Relaxed structures from a DFT study of W on Be's site in BeO (P63mc)

They can include metastable forms and reference structures, such as a clean host or a free molecule. Learned potentials proposed many of the starting structures, and made any amorphous part.

A periodic cell (Be111O112W, charge +4), relaxed in r2SCAN:
224
Lattice="-1.3454 11.6517 -4.3705 -9.4179 6.991 4.3705 9.4179 -2.3303 8.741" pbc="T T T"
O -1.344 8.545 -2.72
O -2.7 10.858 -2.711
O 0.01 10.857 -2.711
O -4.056 13.205 -2.71
Be -1.345 10.066 -2.142
Be -2.857 12.331 -2.099
O 0 3.328 -0.511
O -1.365 5.482 -0.531
O -2.695 7.784 -0.534
O 0.002 7.779 -0.531
O -4.038 10.1 -0.53
O -1.345 10.1 -0.526
O 1.348 10.099 -0.53
O -5.381 12.425 -0.53
O -2.695 12.425 -0.54
O -6.714 14.746 -0.536
W 0.002 1.555 -0.238
Be -2.718 6.261 0.007
Be 0.002 6.254 0.014
Be -4.031 8.549 0.005
Be -1.343 8.546 0.013
Be 1.35 8.548 0.011
Be -5.371 10.88 0.006
Be -2.689 10.857 0.025
Be 0.002 10.856 0.025
Be 2.687 10.874 0.007
Be -6.721 13.206 0.004
Be -4.05 13.21 0.023
Be -1.344 13.199 0.006
Be -8.046 15.487 0.004
Be -5.383 15.535 0.008
Be -1.507 4.047 0.07
Be -9.359 17.644 0.067
O -0.001 1.556 1.586
O -6.713 8.554 1.63
O -8.057 10.883 1.632
O -1.346 13.202 1.636
O -4.035 3.884 1.651
O -1.354 3.903 1.665
O 1.356 3.903 1.665
O -5.384 6.215 1.654
O -2.694 6.224 1.657
O 0.001 6.221 1.662
O 2.697 6.223 1.658
O -4.032 8.549 1.652
O -1.342 8.548 1.656
O 1.347 8.548 1.658
O 4.042 8.549 1.654
O -5.383 10.873 1.657
O -2.692 10.876 1.653
O -0.003 10.877 1.652
O 2.686 10.877 1.651
O -9.417 13.203 1.654
O -6.721 13.206 1.652
O -4.037 13.202 1.652
O -8.066 15.526 1.653
O -5.379 15.534 1.651
Be -2.718 3.123 2.227
Be 2.72 3.12 2.227
Be -4.034 5.443 2.191
Be 4.039 5.438 2.189
Be -1.355 5.496 2.215
Be 1.358 5.496 2.215
Be -5.341 7.759 2.177
Be -2.683 7.782 2.189
Be 0.002 7.785 2.195
Be 2.687 7.778 2.189
Be -6.703 10.112 2.167
Be -4.027 10.101 2.188
Be -1.345 10.1 2.192
Be 1.335 10.1 2.187
Be 3.997 10.089 2.176
Be -5.377 12.432 2.188
Be -2.69 12.425 2.188
Be -0.001 12.424 2.188
Be -8.06 12.468 2.179
Be -4.046 14.748 2.183
Be -9.412 14.758 2.194
Be -6.716 14.757 2.19
Be -8.031 17.049 2.212
Be 1.514 0.678 2.271
Be 0.001 3.297 2.27
O 1.351 0.772 3.83
O 4.039 0.776 3.841
O -2.689 3.105 3.843
O 0.001 3.11 3.831
O 2.69 3.102 3.844
O 5.38 3.106 3.838
O -6.7 5.397 3.836
O -4.028 5.433 3.837
O 4.027 5.422 3.836
O 5.357 7.728 3.835
O -5.335 7.765 3.836
O -2.675 7.768 3.838
O 2.686 7.765 3.839
O -6.743 10.09 3.849
O -4.035 10.099 3.839
O -1.349 10.099 3.837
O 1.329 10.097 3.835
O 3.991 10.097 3.835
O -5.38 12.431 3.84
O -2.689 12.428 3.834
O -0.003 12.428 3.834
O -8.051 12.473 3.839
O -6.717 14.775 3.839
O -4.036 14.756 3.831
O -1.339 5.441 3.856
O 1.341 5.439 3.856
O -7.884 7.658 3.856
O 0.003 7.762 3.853
O 6.54 9.989 3.855
Be -2.691 15.488 4.324
Be 2.705 1.556 4.394
Be 5.374 1.564 4.372
Be -1.36 3.887 4.386
Be 1.362 3.885 4.387
Be 4.04 3.878 4.378
Be -5.351 6.197 4.378
Be -2.692 6.221 4.369
Be 0.001 6.223 4.378
Be 2.697 6.215 4.369
Be 5.359 6.166 4.371
Be 6.671 8.322 4.437
Be 1.343 8.55 4.363
Be 4.008 8.529 4.375
Be -6.507 8.604 4.438
Be -3.982 8.551 4.372
Be -1.339 8.554 4.364
Be -5.329 10.905 4.382
Be -2.682 10.879 4.37
Be -0.011 10.875 4.368
Be 2.635 10.877 4.371
Be 5.162 10.936 4.438
Be -7.909 11.038 4.442
Be -4.028 13.201 4.368
Be -1.345 13.186 4.365
Be 1.335 13.197 4.367
Be -6.696 13.252 4.378
Be -5.378 15.542 4.367
O 6.715 -0.766 6.001
O 2.691 1.549 6.022
O 5.383 1.553 6.028
O -1.347 3.878 6.021
O 1.349 3.876 6.022
O 4.037 3.877 6.024
O 6.724 3.887 6.021
O -5.378 6.211 6.024
O -2.693 6.215 6.021
O 2.697 6.211 6.022
O 5.378 6.206 6.02
O -6.707 8.542 6.031
O -4.027 8.546 6.02
O 4.035 8.543 6.021
O -1.344 8.552 6.022
O 1.348 8.551 6.021
O -5.383 10.871 6.021
O -2.693 10.878 6.02
O -0.004 10.879 6.02
O 2.683 10.875 6.02
O -4.037 13.2 6.019
O -1.346 13.205 6.024
O 1.346 13.2 6.019
O -2.688 15.518 6
O 0.001 6.214 6.093
Be 6.704 0.792 6.536
Be 0 3.09 6.542
Be 8.063 3.147 6.549
Be -1.388 5.412 6.508
Be 1.39 5.41 6.508
Be -2.686 7.775 6.542
Be 0.001 7.822 6.505
Be 2.688 7.767 6.541
Be -1.349 10.114 6.547
Be 1.334 10.111 6.55
Be -4.064 14.73 6.545
Be -1.345 14.728 6.534
Be 4.029 0.774 6.556
Be 2.702 3.093 6.553
Be 5.379 3.112 6.555
Be -4.035 5.427 6.553
Be 4.043 5.422 6.553
Be 6.723 5.435 6.561
Be 5.342 7.729 6.58
Be -5.326 7.751 6.581
Be -4.024 10.101 6.561
Be 3.982 10.082 6.579
Be -2.694 12.421 6.552
Be 0.001 12.421 6.552
Be 2.684 12.424 6.559
O 4.034 0.776 8.209
O 6.742 0.77 8.219
O 0 3.096 8.191
O 2.693 3.102 8.202
O 5.38 3.112 8.212
O -4.037 5.442 8.202
O -1.35 5.434 8.223
O 1.352 5.433 8.225
O 4.04 5.437 8.204
Be 0.001 6.215 8.243
O -2.696 7.774 8.195
O 0.001 7.776 8.226
O 2.699 7.771 8.195
O -1.347 10.102 8.203
O 1.348 10.101 8.203
O -2.692 12.425 8.209
O 0.003 12.425 8.21
O -1.344 14.774 8.217
Be 1.346 3.835 8.695
Be 4.033 3.886 8.737
Be -2.729 6.238 8.697
Be 2.732 6.235 8.697
Be -1.383 8.571 8.696
Be 1.385 8.57 8.697
Be -2.697 10.871 8.739
Be 0.001 10.871 8.736
Be -1.344 13.145 8.749
Be 5.329 1.584 8.751
O 1.345 3.866 10.37
O -1.36 8.554 10.373
Be -1.429 5.388 10.633
Be 1.43 5.388 10.627
Be 0.001 7.865 10.63
O 0.002 6.214 10.745
Be 2.719 3.077 10.917

A periodic cell (Be111O112W, charge +2, atomic moments summing to 1.9 μB), relaxed in r2SCAN with forces of up to 0.21 eV/Å left:
224
Lattice="-1.3454 11.6517 -4.3705 -9.4179 6.991 4.3705 9.4179 -2.3303 8.741" pbc="T T T"
O -1.347 8.551 -2.72
O -2.699 10.87 -2.718
O 0.006 10.87 -2.719
O -4.045 13.202 -2.716
Be -1.346 10.088 -2.165
Be -2.743 12.399 -2.125
O -0.001 3.415 -0.597
O -1.372 5.502 -0.533
O -2.697 7.788 -0.534
O 0.001 7.79 -0.532
O -4.04 10.101 -0.529
O -1.348 10.106 -0.531
O 1.346 10.103 -0.531
O -5.381 12.425 -0.529
O -2.699 12.425 -0.517
O -6.713 14.744 -0.534
W 0.003 1.557 -0.254
Be -1.436 4.024 0.04
Be -2.714 6.257 0.008
Be 0 6.26 0.009
Be -4.035 8.552 0.003
Be -1.347 8.555 0.007
Be 1.35 8.555 0.007
Be -5.377 10.878 0.005
Be -2.693 10.869 0.019
Be 0 10.868 0.018
Be -6.72 13.203 0.002
Be -4.042 13.207 0.018
Be -1.346 13.203 0.018
Be -8.048 15.494 0.007
Be -5.375 15.53 0.006
Be -9.342 17.718 0.037
O -6.696 8.552 1.632
O -8.051 10.9 1.633
O -0.001 1.555 1.749
O -4.032 3.881 1.652
O -1.347 3.894 1.656
O 1.346 3.893 1.656
O -5.377 6.212 1.656
O -2.69 6.222 1.657
O 0.001 6.221 1.656
O 2.692 6.219 1.659
O -4.023 8.55 1.652
O -1.342 8.55 1.654
O 1.343 8.548 1.656
O 4.033 8.545 1.658
O -5.38 10.877 1.659
O -2.692 10.876 1.658
O -0.006 10.876 1.657
O 2.676 10.878 1.65
O -9.418 13.211 1.656
O -6.716 13.215 1.651
O -4.036 13.206 1.658
O -1.347 13.205 1.654
O -8.066 15.532 1.656
O -5.376 15.537 1.652
Be 1.397 0.747 2.245
Be -2.7 3.113 2.206
Be 2.7 3.111 2.206
Be 0 3.168 2.247
Be -4.027 5.437 2.191
Be 4.031 5.431 2.191
Be -1.346 5.466 2.206
Be 1.347 5.464 2.207
Be -5.337 7.763 2.18
Be -2.678 7.776 2.192
Be 0 7.779 2.195
Be 2.68 7.77 2.193
Be -6.712 10.108 2.173
Be -4.029 10.101 2.191
Be -1.347 10.1 2.194
Be 1.331 10.099 2.191
Be 3.99 10.094 2.18
Be -5.377 12.433 2.19
Be -2.691 12.428 2.192
Be -0.003 12.427 2.191
Be -8.055 12.471 2.18
Be -9.415 14.768 2.191
Be -6.715 14.766 2.191
Be -4.038 14.757 2.189
Be -8.051 17.075 2.202
O 4.038 0.778 3.842
O -2.684 3.103 3.842
O 2.686 3.102 3.842
O 5.379 3.106 3.839
O -6.684 5.382 3.836
O -4.017 5.429 3.839
O -1.34 5.437 3.848
O 1.341 5.435 3.848
O 4.022 5.419 3.841
O -7.806 7.614 3.771
O 5.34 7.713 3.836
O -5.314 7.76 3.837
O -2.671 7.768 3.843
O 0 7.766 3.846
O 2.674 7.76 3.843
O 6.46 9.945 3.772
O -6.751 10.086 3.844
O -4.037 10.1 3.842
O -1.351 10.099 3.843
O 1.322 10.097 3.841
O 3.967 10.091 3.837
O -5.382 12.429 3.841
O -2.691 12.428 3.841
O -0.003 12.429 3.839
O -8.046 12.493 3.838
O -6.717 14.778 3.841
O -4.038 14.757 3.837
O 1.352 0.772 3.853
O 0 3.114 3.857
Be -2.692 15.508 4.349
Be 4.032 -0.774 4.374
Be 2.696 1.554 4.389
Be 5.377 1.559 4.373
Be -1.35 3.889 4.389
Be 1.351 3.887 4.389
Be 4.033 3.875 4.377
Be -5.344 6.194 4.377
Be -2.68 6.216 4.377
Be 0.001 6.218 4.38
Be 2.684 6.208 4.377
Be 5.356 6.174 4.376
Be 6.652 8.397 4.408
Be -3.989 8.548 4.378
Be -1.337 8.548 4.376
Be 1.334 8.544 4.375
Be 4 8.524 4.376
Be -6.561 8.554 4.409
Be -5.357 10.889 4.38
Be -2.688 10.877 4.376
Be -0.013 10.876 4.374
Be 2.641 10.874 4.377
Be 5.214 10.884 4.409
Be -7.983 11.016 4.411
Be -6.702 13.247 4.38
Be -4.033 13.201 4.371
Be -1.346 13.196 4.371
Be 1.34 13.2 4.37
Be -5.379 15.543 4.371
O 6.695 -0.768 6.003
O 2.689 1.554 6.028
O 5.379 1.555 6.03
O -1.346 3.888 6.034
O 1.346 3.886 6.034
O 4.033 3.881 6.025
O 6.717 3.896 6.02
O -5.376 6.213 6.024
O -2.684 6.214 6.031
O 0 6.214 6.041
O 2.686 6.21 6.031
O 5.373 6.211 6.025
O -6.719 8.54 6.024
O -4.029 8.544 6.027
O -1.34 8.544 6.032
O 1.34 8.543 6.032
O 4.031 8.542 6.023
O -5.387 10.869 6.023
O -2.693 10.873 6.026
O -0.004 10.875 6.026
O 2.684 10.87 6.026
O -4.043 13.191 6.021
O -1.347 13.202 6.029
O 1.35 13.192 6.021
O -2.701 15.505 6.003
Be 6.711 0.787 6.542
Be 8.055 3.15 6.55
Be -4.065 14.724 6.549
Be -1.346 14.739 6.541
Be 4.028 0.778 6.559
Be 0 3.102 6.555
Be 2.693 3.103 6.559
Be 5.375 3.113 6.557
Be -4.029 5.434 6.557
Be -1.347 5.436 6.554
Be 1.347 5.435 6.554
Be 4.033 5.43 6.558
Be 6.719 5.445 6.559
Be -5.356 7.758 6.573
Be -2.686 7.77 6.555
Be -0.001 7.773 6.552
Be 2.685 7.765 6.554
Be 5.359 7.753 6.572
Be -4.032 10.097 6.561
Be -1.347 10.102 6.554
Be 1.336 10.1 6.557
Be 4.011 10.086 6.572
Be -2.694 12.42 6.556
Be 0.001 12.42 6.555
Be 2.692 12.418 6.559
O 4.035 0.777 8.211
O 6.748 0.765 8.215
O 0 3.1 8.204
O 2.694 3.104 8.208
O 5.381 3.109 8.211
O -4.036 5.442 8.207
O -1.339 5.441 8.24
O 1.339 5.441 8.24
O 4.038 5.436 8.207
O -2.694 7.773 8.205
O 0 7.761 8.24
O 2.695 7.771 8.204
O -1.347 10.103 8.206
O 1.345 10.101 8.207
O -2.693 12.429 8.21
O 0.001 12.427 8.211
O -1.345 14.783 8.213
Be 5.355 1.569 8.749
Be 1.347 3.856 8.72
Be 4.035 3.884 8.741
Be -2.714 6.229 8.72
Be 0 6.215 8.659
Be 2.714 6.225 8.72
Be -1.367 8.562 8.72
Be 1.366 8.561 8.72
Be -2.697 10.875 8.74
Be -0.001 10.874 8.74
Be -1.346 13.175 8.747
O 1.355 3.853 10.373
O -1.367 8.57 10.375
O 0 6.215 10.606
Be -1.47 5.366 10.811
Be 1.469 5.366 10.811
Be 0 7.912 10.812
Be 2.718 3.071 10.92

A periodic cell (Be111O112W), relaxed in r2SCAN:
224
Lattice="-1.3454 11.6517 -4.3705 -9.4179 6.991 4.3705 9.4179 -2.3303 8.741" pbc="T T T"
O -1.347 8.546 -2.724
O -2.703 10.861 -2.716
O 0.01 10.86 -2.716
O -4.054 13.202 -2.715
Be -1.347 10.099 -2.184
Be -2.69 12.428 -2.177
O 0 3.523 -0.608
O -1.387 5.525 -0.535
O -2.701 7.794 -0.538
O 0 7.794 -0.537
O -4.044 10.1 -0.533
O -1.348 10.107 -0.536
O 1.349 10.102 -0.535
O -5.383 12.42 -0.533
O -2.703 12.421 -0.521
O -6.71 14.736 -0.539
W 0 1.553 -0.402
Be -1.389 4.008 0.027
Be -2.714 6.256 0.003
Be 0 6.253 -0.004
Be -4.04 8.554 -0.002
Be -1.348 8.56 -0.003
Be 1.351 8.556 -0.001
Be -5.384 10.872 0.002
Be -2.696 10.877 0.003
Be 0.001 10.877 0.002
Be -6.72 13.197 -0.003
Be -4.037 13.2 0.002
Be -8.047 15.494 0.003
Be -5.371 15.526 -0.003
Be -9.332 17.765 0.026
O -4.035 3.882 1.647
O 0.001 6.222 1.649
O -4.024 8.55 1.646
O -1.342 8.55 1.648
O 1.346 8.548 1.65
O -6.695 8.551 1.621
O -8.05 10.899 1.622
O 2.676 10.878 1.645
O -6.716 13.214 1.646
O -1.346 13.204 1.646
O -5.376 15.537 1.645
O -1.352 3.9 1.656
O 1.352 3.899 1.656
O -5.378 6.211 1.652
O -2.694 6.224 1.655
O 2.696 6.221 1.656
O 4.035 8.546 1.653
O -5.382 10.875 1.655
O -2.692 10.875 1.652
O -0.006 10.874 1.651
O -9.419 13.21 1.652
O -4.036 13.205 1.652
O -8.065 15.527 1.655
O -0.001 1.553 1.775
Be 1.344 0.776 2.193
Be -2.69 3.105 2.187
Be 0 3.105 2.194
Be 2.69 3.103 2.187
Be -4.03 5.436 2.184
Be 1.346 5.449 2.194
Be 4.033 5.429 2.184
Be -1.344 5.451 2.193
Be -5.355 7.768 2.181
Be -2.682 7.775 2.186
Be 0.001 7.774 2.184
Be 2.687 7.77 2.187
Be -6.734 10.094 2.178
Be -4.035 10.1 2.185
Be -1.348 10.101 2.185
Be 1.334 10.1 2.184
Be 4.009 10.1 2.182
Be -5.379 12.428 2.184
Be -2.689 12.429 2.181
Be -0.004 12.429 2.181
Be -8.059 12.452 2.182
Be -9.417 14.765 2.184
Be -6.716 14.763 2.186
Be -4.035 14.757 2.182
Be -8.061 17.083 2.191
O 1.356 0.769 3.849
O 4.042 0.776 3.838
O -2.684 3.101 3.834
O 2.686 3.098 3.836
O 5.38 3.104 3.835
O -6.672 5.357 3.834
O -4.013 5.425 3.833
O -1.339 5.439 3.838
O 1.342 5.436 3.838
O 4.02 5.41 3.834
O -7.712 7.558 3.76
O 5.328 7.688 3.834
O -5.286 7.76 3.834
O -2.664 7.769 3.836
O 0.001 7.767 3.835
O 2.672 7.758 3.836
O 6.368 9.89 3.761
O -6.747 10.086 3.841
O -4.035 10.101 3.837
O -1.351 10.1 3.836
O 1.317 10.098 3.835
O 3.941 10.092 3.835
O -5.379 12.428 3.836
O -2.689 12.429 3.834
O -0.003 12.43 3.834
O -8.031 12.516 3.836
O -6.712 14.784 3.836
O -4.038 14.756 3.83
O 0 3.117 3.851
Be 4.036 -0.775 4.368
Be 2.691 1.548 4.373
Be 0 1.551 4.361
Be 5.384 1.553 4.371
Be -1.342 3.884 4.373
Be 1.343 3.882 4.373
Be 4.029 3.869 4.37
Be -5.348 6.195 4.366
Be -2.678 6.214 4.369
Be 0.002 6.215 4.372
Be 2.684 6.205 4.369
Be 5.357 6.173 4.372
Be 6.642 8.444 4.396
Be -6.598 8.519 4.397
Be -3.99 8.546 4.373
Be -1.335 8.547 4.37
Be 1.336 8.543 4.369
Be 4.006 8.526 4.365
Be -5.377 10.877 4.371
Be -2.692 10.878 4.369
Be -0.014 10.877 4.369
Be 2.644 10.874 4.373
Be 5.253 10.851 4.397
Be -8.029 10.999 4.398
Be -6.702 13.245 4.374
Be -4.033 13.202 4.365
Be -1.346 13.205 4.368
Be 1.343 13.203 4.366
Be -5.373 15.546 4.369
Be -2.69 15.524 4.353
O 6.695 -0.768 5.992
O 2.69 1.552 6.023
O 5.381 1.553 6.025
O -1.346 3.884 6.022
O 1.347 3.882 6.022
O 4.033 3.878 6.02
O 6.717 3.894 6.015
O -5.374 6.211 6.018
O -2.686 6.215 6.019
O 0.001 6.214 6.022
O 2.689 6.21 6.019
O 5.373 6.206 6.022
O -6.71 8.539 6.026
O -4.025 8.545 6.024
O -1.341 8.546 6.021
O 1.343 8.544 6.02
O 4.031 8.541 6.016
O -5.384 10.869 6.018
O -2.692 10.874 6.02
O -0.005 10.875 6.019
O 2.681 10.871 6.023
O -4.041 13.191 6.014
O -1.346 13.203 6.023
O 1.349 13.191 6.014
O -2.7 15.503 5.991
Be 6.735 0.773 6.548
Be 0 3.103 6.547
Be 2.688 7.765 6.549
Be -1.345 14.765 6.547
Be 4.033 0.777 6.553
Be 2.691 3.103 6.553
Be 5.379 3.107 6.553
Be 8.059 3.131 6.552
Be -4.03 5.436 6.551
Be -1.344 5.436 6.554
Be 1.345 5.434 6.554
Be 4.032 5.43 6.554
Be 6.721 5.444 6.553
Be -5.367 7.762 6.563
Be -2.685 7.769 6.553
Be 0.001 7.767 6.555
Be 5.368 7.76 6.562
Be -4.034 10.096 6.555
Be -1.347 10.1 6.552
Be 1.338 10.098 6.554
Be 4.024 10.089 6.562
Be -2.691 12.426 6.552
Be -0.001 12.425 6.553
Be 2.693 12.419 6.553
Be -4.05 14.735 6.551
O 4.033 0.777 8.205
O 6.746 0.766 8.212
O 0 3.102 8.194
O 2.694 3.103 8.201
O 5.378 3.109 8.207
O -4.035 5.441 8.199
O -1.345 5.437 8.206
O 1.345 5.436 8.205
O 4.038 5.433 8.201
O -2.691 7.771 8.197
O 0 7.768 8.206
O 2.693 7.768 8.194
O -1.347 10.103 8.2
O 1.344 10.101 8.201
O -2.692 12.425 8.205
O 0.001 12.424 8.207
O -1.345 14.779 8.211
Be 5.375 1.556 8.74
Be 1.346 3.872 8.724
Be 4.032 3.883 8.739
Be -2.697 6.221 8.725
Be 0 6.214 8.738
Be 2.698 6.217 8.725
Be 1.353 8.549 8.726
Be -1.352 8.551 8.726
Be -2.694 10.874 8.737
Be -0.002 10.872 8.738
Be -1.346 13.198 8.739
O 1.355 3.85 10.362
O 0 6.212 10.389
O -1.368 8.57 10.363
Be 2.705 3.082 10.922
Be -1.432 5.387 10.887
Be 1.432 5.386 10.886
Be 0 7.867 10.889

A periodic cell (Be111O112W, charge -2), relaxed in r2SCAN:
224
Lattice="-1.3454 11.6517 -4.3705 -9.4179 6.991 4.3705 9.4179 -2.3303 8.741" pbc="T T T"
O -1.344 8.52 -2.71
O -4.119 13.207 -2.689
O -2.738 10.765 -2.608
O 0.054 10.76 -2.608
Be -2.799 12.346 -2.166
Be -1.343 10.063 -2.13
O 0 3.323 -0.712
O -1.364 5.473 -0.538
O -2.696 7.773 -0.531
O 0.006 7.77 -0.527
O -4.07 10.067 -0.508
O -1.345 10.081 -0.482
O 1.381 10.067 -0.503
O -5.409 12.422 -0.523
O -6.716 14.746 -0.537
O -2.778 12.369 -0.45
Be -1.341 3.888 -0.041
Be -2.699 6.225 -0.003
Be 0.002 6.217 -0.007
Be -4.048 8.534 0.007
Be -1.345 8.538 0.014
Be 1.361 8.534 0.011
Be -2.715 10.847 0.029
Be 0.026 10.847 0.029
Be -5.39 10.871 0.001
Be 2.705 10.868 0.008
Be -6.735 13.207 -0.001
Be -4.059 13.195 0.023
Be -8.07 15.565 -0.008
W 0.003 1.555 0.516
O -5.383 6.223 1.646
O -6.69 8.571 1.578
O 4.039 8.56 1.644
O -8.048 10.892 1.595
O -9.417 13.198 1.648
O -1.345 13.204 1.631
O -5.381 15.535 1.648
O -4.041 3.893 1.652
O -1.35 3.918 1.671
O 1.352 3.916 1.673
O -2.699 6.227 1.651
O 0.003 6.224 1.654
O 2.704 6.229 1.654
O -4.031 8.544 1.656
O -1.343 8.536 1.665
O 1.351 8.541 1.662
O -5.373 10.883 1.65
O -2.692 10.86 1.68
O 0.003 10.859 1.68
O 2.688 10.88 1.657
O -6.722 13.201 1.652
O -4.047 13.213 1.671
O -8.051 15.498 1.658
Be 1.457 0.689 2.198
Be -2.7 3.102 2.195
Be 2.699 3.098 2.196
Be -4.047 5.444 2.189
Be 4.047 5.444 2.189
Be -1.36 5.467 2.186
Be 1.365 5.467 2.187
Be -5.387 7.773 2.189
Be -2.696 7.773 2.191
Be 0.005 7.772 2.19
Be 2.708 7.781 2.193
Be -6.723 10.1 2.16
Be -4.038 10.097 2.193
Be -1.345 10.094 2.195
Be 1.35 10.099 2.195
Be 4.044 10.109 2.188
Be -8.067 12.427 2.18
Be -5.381 12.428 2.193
Be -2.683 12.434 2.168
Be -0.007 12.433 2.169
Be -6.718 14.747 2.186
Be -9.412 14.753 2.183
Be -4.046 14.76 2.195
Be -8.035 17.037 2.202
O -0.004 1.67 2.364
Be 0 3.285 2.366
O -7.888 7.724 3.592
O 4.068 0.769 3.848
O 5.382 3.111 3.83
O -6.664 5.399 3.825
O -4.018 5.44 3.835
O 4.028 5.424 3.834
O -1.353 5.471 3.842
O 1.359 5.469 3.841
O 5.316 7.73 3.821
O -5.348 7.777 3.833
O -2.684 7.78 3.837
O 0 7.778 3.838
O 2.678 7.779 3.836
O -6.711 10.123 3.81
O -4.034 10.105 3.841
O -1.347 10.102 3.844
O 1.338 10.104 3.84
O 4.005 10.112 3.832
O -5.375 12.432 3.841
O -2.688 12.432 3.832
O -0.001 12.432 3.831
O -8.052 12.462 3.835
O -6.712 14.757 3.84
O -4.041 14.757 3.831
O 1.433 0.717 3.918
O -2.683 3.11 3.852
O 2.687 3.106 3.852
O 0.001 3.255 3.98
Be 0.001 1.544 4.241
Be -6.764 8.547 4.342
Be -8.077 10.875 4.331
Be 2.714 1.54 4.394
Be 5.39 1.559 4.366
Be -4.039 3.886 4.365
Be -1.369 3.927 4.423
Be 1.372 3.927 4.422
Be 4.036 3.885 4.367
Be -5.406 6.209 4.358
Be -2.698 6.23 4.367
Be 0.004 6.228 4.368
Be 2.705 6.233 4.364
Be 5.383 6.247 4.359
Be -4.038 8.548 4.369
Be 4.066 8.546 4.356
Be -1.345 8.553 4.367
Be 1.35 8.553 4.366
Be -5.383 10.878 4.368
Be -2.693 10.884 4.367
Be -0.002 10.885 4.366
Be 2.691 10.877 4.37
Be -6.715 13.213 4.373
Be -4.031 13.209 4.374
Be -1.344 13.209 4.365
Be -5.372 15.539 4.376
Be -8.334 6.48 4.503
Be 7.004 8.818 4.509
O 2.702 1.558 6.04
O 5.377 1.564 6.014
O 1.367 3.898 6.05
O 4.037 3.877 6.017
O 6.723 3.884 6.015
O -5.363 6.206 6.028
O -2.686 6.222 6.016
O 0.002 6.219 6.014
O 2.693 6.218 6.015
O 5.365 6.182 6.021
O 4.022 8.54 6.023
O -4.009 8.551 6.019
O -1.339 8.553 6.012
O 1.34 8.551 6.013
O -5.38 10.881 6.022
O -2.692 10.881 6.017
O -0.008 10.881 6.015
O 2.664 10.878 6.02
O -4.033 13.203 6.015
O -1.346 13.202 6.012
O 1.342 13.202 6.017
O -2.688 15.514 5.959
O -1.366 3.9 6.05
O -6.64 8.544 6.053
Be 6.725 0.781 6.53
Be 0.001 3.097 6.53
Be 8.068 3.109 6.548
Be -4.033 5.436 6.546
Be 4.036 5.425 6.546
Be -2.682 7.777 6.542
Be 0.002 7.776 6.541
Be 2.691 7.774 6.539
Be -4.035 10.103 6.549
Be -1.348 10.111 6.546
Be 1.333 10.109 6.548
Be 4.04 0.779 6.563
Be 2.702 3.104 6.565
Be 5.382 3.109 6.553
Be -1.347 5.447 6.557
Be 1.352 5.446 6.555
Be 6.723 5.436 6.551
Be 5.348 7.72 6.568
Be -5.34 7.759 6.561
Be 3.996 10.092 6.561
Be -2.689 12.441 6.557
Be -0.002 12.441 6.559
Be 2.684 12.433 6.558
Be -4.021 14.771 6.595
Be -1.345 14.773 6.556
O 7.89 -1.596 7.965
O 4.034 0.783 8.21
O 6.712 0.803 8.18
O 0.001 3.1 8.175
O 2.699 3.103 8.2
O 5.377 3.114 8.204
O -4.029 5.433 8.191
O -1.346 5.445 8.188
O 1.349 5.442 8.186
O 4.036 5.425 8.191
O -2.687 7.781 8.178
O -0.001 7.782 8.178
O 2.686 7.774 8.179
O -1.349 10.112 8.19
O 1.336 10.108 8.193
O -2.691 12.43 8.203
O 0 12.429 8.206
O -1.344 14.743 8.184
Be 6.762 -0.773 8.711
Be 2.69 1.556 8.746
Be 5.382 1.558 8.739
Be -1.341 3.872 8.717
Be 1.345 3.87 8.716
Be 4.031 3.883 8.747
Be -2.699 6.227 8.707
Be 0.002 6.224 8.708
Be 2.703 6.223 8.707
Be -1.352 8.56 8.711
Be 1.352 8.555 8.711
Be -2.693 10.89 8.733
Be -0.003 10.888 8.735
Be -1.345 13.236 8.738
O 1.344 3.861 10.329
O -2.724 6.244 10.319
O 0.001 6.232 10.322
O -1.368 8.564 10.335
Be -1.368 5.433 10.814
Be 1.37 5.432 10.812
Be 0 7.795 10.846
Be 2.677 3.116 10.966
